First-principles data

rev-vdW-DF2 run on Sb2S2Se [No. 12], point defect P_S (3-fold site), 1 out of 12 finished: calculated widest gap near the Fermi level = 0.686 eV, calculated gap between filled and empty levels = 0.000 eV; vs expt.: Sb2S2Se (alloy, Pnma): band gap = 1.42 eV (film, optical transmission)
HSE06 run on InAlB4N6 [No. 156], point defect Zn_Al, 1 out of 4 finished: calculated widest gap near the Fermi level = 1.435 eV, calculated gap between filled and empty levels = 0.000 eV
HSE06 run on SiS, point defect S_Si^{0} in a sheet, cell size N_atoms = 48 finished: calculated widest gap near the Fermi level = 0.910 eV, calculated gap between filled and empty levels = 0.000 eV
r2SCAN run on ordered Si0.5Ge0.5 [No. 59], point defect Al_Si, 1 out of 16 finished: calculated widest gap near the Fermi level = 0.355 eV, calculated gap between filled and empty levels = 0.000 eV; vs expt.: Si0.5Ge0.5 (alloy, amorphous): optical gap = 1.45 eV (film, hydrogenated a-Si,Ge:H, about 50 at.% Ge, glow discharge, Tauc plot)
PBEsol0 run on antifluorite Mg2Ge [Fm-3m], Ca substituting for Mg, 1 in 16 finished: calculated widest gap near the Fermi level = 1.244 eV, calculated gap between filled and empty levels = 1.244 eV; vs expt.: undoped Mg2Ge (cubic, Fm-3m): band gap = 0.55 eV
N12 run on YAgW2O8 [No. 12], point defect Ag_W^{0} (4-fold site), cell size N_atoms = 24 finished: calculated widest gap near the Fermi level = 1.946 eV, calculated gap between filled and empty levels = 0.000 eV
LDA run on langasite-type La3Ga5SnO14, point defect Ge_Ga (site 2 of 2), 1 out of 10 finished: calculated widest gap near the Fermi level = 3.079 eV, calculated gap between filled and empty levels = 0.000 eV; vs expt.: undoped La3Ga5SnO14 (P321): band gap = 4.6 eV (UV-vis absorption edge)
HSE03 run on Ba3SiO [No. 74], point defect V_O^{0}, cell size N_atoms = 30 finished: calculated widest gap near the Fermi level = 0.257 eV, calculated gap between filled and empty levels = 0.000 eV; vs expt.: undoped Ba3SiO (orthorhombic inverse perovskite, Pnma): band gap = 0.62 eV (ceramic, 300 K, diffuse reflectance)
r2SCAN50 run on In2Al5As4Sb3 [No. 8] finished: calculated widest gap near the Fermi level = 2.460 eV, calculated gap between filled and empty levels = 2.460 eV
HSE06 run on Ba3TiSn2O9 [P-3m1], Pb substituting for Sn, 1 in 4 finished: calculated widest gap near the Fermi level = 3.260 eV, calculated gap between filled and empty levels = 3.260 eV
DD-r2SCANH run on In3GaP3As [Amm2], Ti substituting for Ga, 1 in 4 (remark: doubtful) finished: calculated widest gap near the Fermi level = 1.253 eV
evGW0@r2SCAN run on LiCl2 [P-1], neutral Cl vacancy (1-fold site), 24-atom cell (remark: doubtful) finished: calculated widest gap near the Fermi level = 4.758 eV
HSEsol run on BaPbOsO6 [No. 149], point defect Ba_i^{0}, cell size N_atoms = 27 finished: calculated widest gap near the Fermi level = 0.901 eV, calculated gap between filled and empty levels = 0.901 eV, net spin moment of the cell = 2 μB, largest spin moment on one atom = 0.537 μB
HSE06+SOC run on Mg3CdZn2Se6 [Cm] finished: calculated widest gap near the Fermi level = 2.527 eV, calculated gap between filled and empty levels = 2.527 eV
rVV10 run on ordered GaSe0.5S0.5 [No. 166], point defect V_S^{0}, cell size N_atoms = 32 (remark: doubtful) finished: calculated widest gap near the Fermi level = 0.298 eV
DD-r2SCANH run on α-BiSeO3Cl finished: calculated widest gap near the Fermi level = 5.628 eV, calculated gap between filled and empty levels = 5.628 eV
DD-RSH-CAM run on Sr2AlNbO6 [No. 225], point defect Pd_Nb, 1 out of 4 finished: calculated widest gap near the Fermi level = 4.089 eV, calculated gap between filled and empty levels = 0.000 eV, net spin moment of the cell = 1 μB, largest spin moment on one atom = 0.084 μB
HSE06 run on BaSi7P10 [P1], Se substituting for P (site 4 of 10), 10% Se finished: calculated widest gap near the Fermi level = 1.185 eV, calculated gap between filled and empty levels = 0.000 eV
LDA run on Li7NbO6 [No. 146], point defect V_Li^{0} (site 3 of 3), cell size N_atoms = 28 finished: calculated widest gap near the Fermi level = 3.617 eV, calculated gap between filled and empty levels = 0.000 eV
optB86b-vdW run on KInO2 [No. 166], point defect K_i^{0}, cell size N_atoms = 28 finished: calculated widest gap near the Fermi level = 2.358 eV, calculated gap between filled and empty levels = 0.000 eV
HSE06+SOC run on CsBaIrH6 [No. 216], point defect Pd_Ir, 1 out of 8 finished: calculated widest gap near the Fermi level = 2.717 eV, net spin moment of the cell = 0.996 μB, largest spin moment on one atom = 0.192 μB, largest orbital moment on one atom, in size = 0.033 μB
HSE06 run on LuAgTe2 [P-3m1], I substituting for Te, 1 in 18 finished: calculated widest gap near the Fermi level = 1.368 eV, calculated gap between filled and empty levels = 0.000 eV
GFN1-xTB (tight binding) run on ordered WS1.4Se0.6 [No. 8] (remark: doubtful: it relaxed to a cell whose proportions differ from the given one's by over 8%) finished: calculated widest gap near the Fermi level = 1.585 eV, calculated gap between filled and empty levels = 1.585 eV; vs expt.: WS1.4Se0.6 (alloy, P63/mmc): optical gap = 1.81 eV (1 layer, micro-photoluminescence peak)
TM run on MoO3 [No. 52], point defect Li_i^{0}, cell size N_atoms = 32 finished: calculated widest gap near the Fermi level = 1.974 eV, calculated gap between filled and empty levels = 0.000 eV; vs expt.: undoped MoO3 (Pnma): band gap = 2.8 eV (powder, diffuse reflectance)
HSE06 run on Ba3Y4O9 [No. 146], point defect Ta_Y (site 4 of 4), 8.33% Ta doping finished: calculated widest gap near the Fermi level = 3.795 eV, calculated gap between filled and empty levels = 0.901 eV, net spin moment of the cell = 2 μB, largest spin moment on one atom = 0.065 μB; vs expt.: undoped Ba3Y4O9 (R3): band gap = 5.59 eV (powder, diffuse reflectance)
HSE06 run on Ga4NP2As [No. 25], point defect P_N^{0}, cell size N_atoms = 32 finished: calculated widest gap near the Fermi level = 1.054 eV, calculated gap between filled and empty levels = 1.054 eV
HSE06 run on YSc3Al3N7 [Cm], neutral Al vacancy (site 3 of 3), 42-atom cell (remark: doubtful: the moment doesn't fit the electron count, so bands are partly filled on this k-mesh) finished: calculated widest gap near the Fermi level = 0.729 eV, calculated gap between filled and empty levels = 0.000 eV, net spin moment of the cell = 1.75 μB, largest spin moment on one atom = 0.531 μB
vdW-DF run on Ba2LaNbO6 [No. 12], point defect Sb_Nb, 1 out of 4 finished: calculated widest gap near the Fermi level = 3.257 eV, calculated gap between filled and empty levels = 3.257 eV
r2SCAN run on NaTl2AlF6 [No. 225], point defect Tl_Al^{0}, cell size N_atoms = 40 finished: calculated widest gap near the Fermi level = 3.766 eV, calculated gap between filled and empty levels = 3.766 eV
PBEsol run on As2S2Se, P substituting for As (site 2 of 2) in a sheet, 1 in 8 finished: calculated widest gap near the Fermi level = 1.865 eV, calculated gap between filled and empty levels = 1.865 eV
evGW@r2SCAN run on thortveitite-type Y2Si2O7, point defect Pb_Si, 1 out of 6 finished: calculated widest gap near the Fermi level = 5.922 eV, calculated gap between filled and empty levels = 5.922 eV
r2SCAN run on SnZnO2 [Pm] finished: calculated widest gap near the Fermi level = 1.417 eV, calculated gap between filled and empty levels = 1.417 eV